First-principles data

PBE run on GeSiTi(001) surface [P2/c], film thickness 12.0 Å finished: computed electronic band gap = 0.0 eV
PBEsol run on GeMoSi [Fdd2] finished: computed electronic band gap = 0.0 eV
PBEsol run on AlCScTe [R3m] finished: computed electronic band gap = 0.6 eV
PW91 run on PbSe₂Ta(112̄0) surface [P6̄m2], film thickness 3.4 Å finished: computed electronic band gap = 0.0 eV [experimental value: bulk PbSe2Ta (P-6m2): band gap = 0 eV (a metal, no gap)]
HSE06@PBE run on GeSi₂(100) surface [C2/m], hydrogen-terminated film, 17.7 Å thick finished: computed electronic band gap = 1.4 eV
revPBE+D3(BJ) run on orthorhombic ZnGeN2 [Pna21], (100) surface, 5.4 Å film finished: computed electronic band gap = 1.6 eV [experimental value: bulk ZnGeN2 (Pna21): band gap = 3.2 eV (powder, diffuse reflectance at room temperature)]
HSE06@PBE run on BiSbTe₃ [R3m], 2D sheet, 2-layer-thick film finished: computed electronic band gap = 0.7 eV
PBE+D3(BJ) run on zinc-blende InP [F-43m], (110) surface, 8.4 Å film finished: computed electronic band gap = 1.2 eV [experimental value: bulk InP (zinc blende, F-43m): band gap = 1.34 eV (300 K)]
HSEsol run on lonsdaleite (C) [P63/mmc], (10-10) surface, 4.3 Å film, hydrogen-capped finished: computed electronic band gap = 3.4 eV [experimental value: bulk C (phase not stated): band gap = 5.5 eV (293 K, insulating carbon)]
HSE06@PBE run on A-type yttrium oxide [P3̄m1] finished: computed electronic band gap = 5.9 eV [experimental value: Y2O3 (cubic, Ia-3): band gap = 5.6 eV]
r2SCAN run on MnP-type nickel monosilicide(100) surface, film thickness 10.3 Å finished: computed electronic band gap = 0.0 eV [experimental value: bulk NiSi (Pnma): band gap = 0 eV (metallic, no gap)]
optB88-vdW run on Al₂GaP₃(112̄0) surface [P3m1], film thickness 5.8 Å finished: computed electronic band gap = 0.5 eV
PBE+D3(BJ) run on PtSSe₅Sn₂ [Cm] finished: computed electronic band gap = 0.6 eV
HSE06 run on Rb2PtI6 [Fm-3m] finished: computed electronic band gap = 1.1 eV [experimental value: band gap = 1.33 eV (powder)]
WC run on monoclinic gallium oxide(100) surface, film thickness 6.1 Å finished: computed electronic band gap = 2.0 eV [experimental value: bulk Ga2O3 (β, C2/m): optical gap = 4.7 eV (single crystal, (100) face, UV transmission)]
LAK run on 2H-aluminum phosphide(101̄0) surface, film thickness 13.4 Å finished: computed electronic band gap = 2.4 eV [experimental value: bulk AlP (F-43m): band gap = 2.42 eV (298 K)]
PBEsol run on rhodium germanide (RhGe), thin film exposing the (100) face, approx. thickness 9 Å, Sb instead of the outermost Ge finished: computed electronic band gap = 0.0 eV
HSEsol run on C₃Ge₈Si₃Sn₆ [Pm] (remark: doubtful: the step to a band edge, which was taken from another method's bands, may not hold here) finished: computed electronic band gap = 0.0 eV
PBE0@PBE run on Al₃As₂P(112̄0) surface [P3m1], film thickness 8.0 Å finished: computed electronic band gap = 2.6 eV
HSEsol run on Pb₃S₂Se₃Sn₂(112̄0) surface [R3̄m], film thickness 8.6 Å finished: computed electronic band gap = 1.6 eV
HSE06 run on hafnium disulfide (HfS₂) [P6₃mc], 2D sheet, layer number N = 1 finished: computed electronic band gap = 2.0 eV [experimental value: bulk HfS2 (P-3m1): band gap = 1.96 eV (indirect)]
PBE run on PdPt5Ga2 [I4/mmm] finished: computed electronic band gap = 0.0 eV
HSEsol run on SSe₂Zn₃(101̄0) surface [P6₃mc], film thickness 6.9 Å finished: computed electronic band gap = 2.9 eV
HSE06 run on Sb2Se3 [Pnma], sheet, 2 layers finished: computed electronic band gap = 1.2 eV [experimental value: bulk Sb2Se3 (orthorhombic, Pnma): band gap = 1.2 eV]
PBE run on Ge2STe [R3m], (11-20) surface, 4.0 Å film finished: computed electronic band gap = 1.0 eV
LDA run on trigonal strontium digermanide finished: computed electronic band gap = 0.0 eV
HSE06+D3(BJ) run on AlAs₆Ga₂In₃ [P1] finished: computed electronic band gap = 1.1 eV
r2SCAN run on Ge₄SSe₂Te, 2D sheet finished: computed electronic band gap = 1.2 eV
PBEsol run on ordered Ge₀.₂₅Si₀.₇₅ [R3̄] finished: computed electronic band gap = 0.0 eV
HSE06 run on Ba2SnO4, (001) film, about 13 Å thick finished: computed electronic band gap = 3.7 eV
LDA run on CdLi₂Pd [Fm3̄m] finished: computed electronic band gap = 0.0 eV
PBEsol run on tetragonal chromium monoboride(110) surface, film thickness 5.1 Å finished: computed electronic band gap = 0.0 eV [experimental value: bulk CrB (orthorhombic, Bf type, Cmcm): band gap = 0 eV (metallic, no gap)]